Calculated properties

Hg1 In4 Se3 in P2/c, no. 13 (in the In4HgTe3 lattice) was studied in r2SCAN meta-GGA, where its mean nearest-neighbour distance equals 2.960 Å and its average distance from the Se site to its 6 nearest neighbors equals 3.080 Å. Within DFT-LDA, Ir2 Y1 Zn3 in P6/mmm, no. 191 is found to have a density of states N(E) averaged over approximately E_F ± 0.2 eV of 0.922 states/eV per atom. Within vdW-DF3-opt1, As3N5 in C2/c is found to have a directional harmonic mean hole mass ⟨1/m_h*⟩⁻¹ of 0.987 m_0. Within HSE06 hybrid DFT, MgC2 in P42/mnm is found to have a calculated smallest direct gap of 4.017 eV. Within SevenNet-0+D3(BJ) (machine-learned potential), KCdCO3H in P-6m2 is found to have an atomic volume of 14 Å^3/atom. Within SevenNet-0 (machine-learned potential), Co2 In1 Nb2 in P4/mbm, no. 127 is found to have a ΔE_f of -0.1 eV atom⁻¹. Within LMBJ, Ba1 O6 Pd1 Se2 in C2/c, no. 15 (remark: doubtful) is found to have an electron effective mass m* of 3.00 m_0. Within r2SCAN meta-GGA, O6 Pb2 Sn1 Ti1 in P4mm, no. 99 is found to have a directional harmonic mean hole mass ⟨1/m_h*⟩⁻¹ of 0.633 m_0 and a relative energy vs. the Fm-3m polymorph of -18.53 meV atom⁻¹. Within DFT (PBEsol), As3 B2 Bi1 In2 in Fmm2, no. 42 is found to have a density of states N(E) averaged over approximately E_F ± 0.2 eV of 0.417 states/eV per atom. Au4 Mg1 P2 in P4_2/mnm, no. 136 was studied in rSCAN, where its density of states N(E) averaged over approximately E_F ± 0.4 eV equals 0.152 states/eV per atom. Within DFT-LDA, Co1 Mg5 S6 in C2/m, no. 12 is found to have a total magnetic moment per atom of 0.2 Bohr magnetons per atom. Mn3Si2Te6 in P-31c was studied in r2SCAN meta-GGA (remark: not the ground state), where its maximum spin magnetic moment on a single atom equals 4.443 μ_B. Experimentally, it has an ordered moment of 4.2 μB (single crystal, for Mn, 4 K, single-crystal neutron diffraction).